First-principles data

DFT-PBEsol predicts that rubidium trisulfide (Cmc2₁) has a lattice constant a of 7.330 Å, a lattice constant b of 10.42 Å, a lattice constant c of 7.541 Å, a density of 3.079 g/cm³, a mean distance to the nearest neighbour of 2.551 Å and a shortest distance between two atoms of 2.092 Å. In the lab, Rb2S3 (Cmc21) shows a = 7.513, b = 10.375, c = 7.769 Å (diffraction, on the paper's own axes) and a density of 2.68 g/cm³.
DFT-PBE gives an indium atom occupying a zinc lattice site (InZn) (site 1 of 5) in ordered ZnSe₀.₄Te₀.₆ (Cm) (1 out of 15) a lattice constant a of 7.424 Å, a lattice constant b of 4.285 Å, a lattice constant c of 17.59 Å, a mean distance from the doped site to its 4 nearest neighbours of 2.867 Å and a change in volume per atom of 2.758 %.
DFT-PBEsol gives lithium zinc phosphide (F4̄3m) a lattice constant a of 5.674 Å. When LiZnP (F-43m) is measured, a = 5.76 Å (filled zincblende).
DFT-PBEsol gives the barium lead zirconium oxide BaPbZr₂O₆ (Pmm2) a lattice constant a of 4.171 Å, a lattice constant b of 8.333 Å and a lattice constant c of 4.203 Å.
DFT (r2SCAN) gives intermetallic TiCo₄Al (F4̄3m) a lattice constant a of 6.529 Å.
DFT-PBE gives intermetallic Fe₃Co₂Ni (P4/mmm) a lattice constant a of 2.866 Å, a lattice constant c of 8.406 Å, a density of 8.276 g/cm³, a mean distance to the nearest neighbour of 2.457 Å and a shortest distance between two atoms of 2.451 Å.
DFT-PBE gives B27 iron monoboride a lattice constant a of 5.419 Å, a lattice constant b of 2.942 Å, a lattice constant c of 3.992 Å, a density of 6.957 g/cm³, a mean distance to the nearest neighbour of 1.963 Å and a shortest distance between two atoms of 1.789 Å. Experimentally, FeB (Pnma) has a = 5.493 Å (polycrystal, XRD, on the paper's own axes) and a density of 6.7 g/cm³ (orthorhombic).
DFT-PBE gives the rubidium scandium bismuth sulfide Rb₂Sc₂Bi₂S (I4/mmm) a lattice constant a of 5.000 Å and a lattice constant c of 19.01 Å.
DFT-PBE gives a germanium atom occupying an antimony lattice site (GeSb) (site 2 of 5) in Ga₄In₂PSb₅ (Pm) (1 out of 10) a lattice constant a of 7.591 Å, a lattice constant b of 4.354 Å, a lattice constant c of 10.83 Å, a mean distance from the doped site to its 4 nearest neighbours of 2.525 Å and a change in volume per atom of -2.096 %.
DFT (r2SCAN) gives W substituting for Ta in Al2TaNbO8 (Pnc2) (1 in 4) a lattice constant a of 4.751 Å, a lattice constant b of 4.473 Å, a lattice constant c of 11.30 Å, a mean distance from the doped site to its 6 nearest neighbours of 1.980 Å and a change in volume per atom of -0.174 %.
DFT-PBE gives ordered Zr₀.₂₅Ti₀.₇₅Si (Pm) a lattice constant a of 5.099 Å, a lattice constant b of 3.687 Å and a lattice constant c of 6.673 Å.
DFT-PBE gives N substituting for C (site 1 of 8) in MoSi7C8 (R3m) (3.12% N) a lattice constant a of 3.094 Å, a lattice constant c of 62.35 Å, a mean distance from the doped site to its 4 nearest neighbours of 1.930 Å and a change in volume per atom of -0.353 %.
DFT-PBE gives a tin atom occupying an indium lattice site (SnIn) (site 3 of 5) in Al₂In₅P₆As (Imm2) (with 10% tin) a lattice constant a of 4.155 Å, a lattice constant b of 4.157 Å, a lattice constant c of 41.15 Å, a mean distance from the doped site to its 4 nearest neighbours of 2.609 Å and a change in volume per atom of 1.034 %.
DFT-PBE predicts that a phosphorus atom occupying a silicon lattice site (PSi) (site 1 of 8) in ordered Ge₀.₂Si₀.₈ (Cm) (1 out of 24) has a lattice constant a of 6.766 Å, a lattice constant b of 3.901 Å, a lattice constant c of 15.98 Å, a mean distance from the doped site to its 4 nearest neighbours of 2.386 Å and a change in volume per atom of -0.548 %.
DFT-PBEsol gives In2GaAl2P5 (Cm) a lattice constant a of 6.893 Å, a lattice constant b of 19.84 Å and a lattice constant c of 3.971 Å.
DFT-PBE gives a germanium atom occupying an aluminum lattice site (GeAl) (site 1 of 2) in gallium aluminum nitride Ga₂AlN₃ (R3) (1 out of 4) a lattice constant a of 5.557 Å, a lattice constant c of 15.71 Å, a mean distance from the doped site to its 4 nearest neighbours of 1.950 Å and a change in volume per atom of 2.518 %.
DFT-PBE predicts that intermetallic Li₃YBi₂ (P3̄m1) has a lattice constant a of 4.657 Å, a lattice constant c of 7.290 Å, a density of 6.400 g/cm³, a mean distance to the nearest neighbour of 2.883 Å and a shortest distance between two atoms of 2.790 Å.
DFT (r2SCAN) predicts that the indium gallium aluminum nitride InGa₂Al₂N₅ (R3m) has a lattice constant a of 3.210 Å and a lattice constant c of 39.72 Å.
DFT (r2SCAN) gives a boron atom occupying a silicon lattice site (BSi) (site 2 of 4) in CSi₇ (P4̄m2) (1 out of 28) a lattice constant a of 3.595 Å, a lattice constant c of 10.39 Å, a mean distance from the doped site to its 4 nearest neighbours of 2.021 Å and a change in volume per atom of -3.276 %.
DFT-PBE gives a sheet of CdI2 a lattice constant a of 4.327 Å and a height between the outermost atoms of 3.447 Å.
DFT-PBE gives a phosphorus atom occupying a tellurium lattice site (PTe) (site 6 of 6) in ordered Hg₀.₅Zn₀.₅Te (P3m1) (with 5.56% phosphorus) a lattice constant a of 4.463 Å, a lattice constant c of 22.28 Å, a mean distance from the doped site to its 4 nearest neighbours of 2.414 Å and a change in volume per atom of -2.596 %.
DFT-PBE predicts that a niobium atom occupying a tungsten lattice site (NbW) in tetragonal tungsten(VI) oxide (P4/nmm) (1 out of 8) has a lattice constant a of 5.391 Å, a lattice constant c of 3.982 Å, a mean distance from the doped site to its 5 nearest neighbours of 1.941 Å and a change in volume per atom of 0.892 %.
DFT-PBE gives N substituting for C in SiC (Imm2) (under +2.25% of biaxial strain in the (110) plane, 12.5% N) a lattice constant a of 3.053 Å, a lattice constant b of 3.166 Å, a lattice constant c of 4.478 Å, a mean distance from the doped site to its 4 nearest neighbours of 1.961 Å and a change in volume per atom of -0.822 %.
DFT-PBEsol gives an antimony atom occupying a magnesium lattice site (SbMg) (9-fold site) in Mg₃Li₂As₂Se (P4/mmm) (with 16.7% antimony) a lattice constant a of 3.880 Å, a lattice constant c of 10.15 Å, a mean distance from the doped site to its 9 nearest neighbours of 2.817 Å and a change in volume per atom of 3.670 %.
DFT-PBE predicts that thallium bismuth sulfide (R3̄m) ((0001) biaxial strain, ε∥ = +1.5%) has a lattice constant a of 4.219 Å and a lattice constant c of 22.00 Å. As measured, unstrained TlBiS2 (R-3m) has a = 4.104, c = 21.93 Å (X-ray diffraction).
PBE+D3(BJ) gives a niobium atom occupying a molybdenum lattice site (NbMo) in tantalum molybdenum sulfide TaMoS₄ (P6̄m2) (1 out of 4) a lattice constant a of 3.252 Å, a lattice constant c of 11.97 Å, a mean distance from the doped site to its 6 nearest neighbours of 2.452 Å and a change in volume per atom of 1.199 %.
DFT-PBE gives ordered Ga₀.₂₅Sc₀.₇₅N (Cm) a lattice constant a of 11.22 Å, a lattice constant b of 3.578 Å, a lattice constant c of 6.361 Å, a density of 4.111 g/cm³, a mean distance to the nearest neighbour of 2.058 Å and a mean distance from Sc to its 4 nearest neighbours of 2.144 Å.
DFT-PBE gives titanium dioxide (Pnma) a lattice constant a of 5.983 Å, a lattice constant b of 3.773 Å and a lattice constant c of 9.064 Å.
DFT-PBEsol predicts that wurtzite gallium arsenide (P6₃mc) has a lattice constant a of 4.010 Å, a lattice constant c of 6.608 Å, a density of 5.220 g/cm³, a mean distance to the nearest neighbour of 2.460 Å and a mean distance from Ga to its 4 nearest neighbours of 2.463 Å. Experiment gives it a = 3.989, c = 6.564 Å (powder). Experiment gives GaAs (zincblende, F-43m) a density of 5.32 g/cm³ (300 K).
DFT-PBEsol predicts that lead(IV) sulfide (Ibam) ((100) biaxial strain, ε∥ = +1%) has a lattice constant a of 5.995 Å, a lattice constant b of 6.131 Å and a lattice constant c of 7.536 Å.
DFT (LDA) gives an antimony atom occupying a germanium lattice site (SbGe) (site 4 of 9) in ordered Ge₀.₉Si₀.₁ (R3m) (1 out of 36) a lattice constant a of 3.998 Å, a lattice constant c of 48.44 Å, a mean distance from the doped site to its 4 nearest neighbours of 2.601 Å and a change in volume per atom of 2.070 %.
DFT-PBEsol gives a niobium atom occupying a tantalum lattice site (NbTa) (site 1 of 2) in lanthanum yttrium tantalum oxide LaYTa₂O₈ (P2) (1 out of 4) a lattice constant a of 5.195 Å, a lattice constant b of 5.546 Å, a lattice constant c of 5.379 Å, a mean distance from the doped site to its 6 nearest neighbours of 2.024 Å and a change in volume per atom of -0.190 %.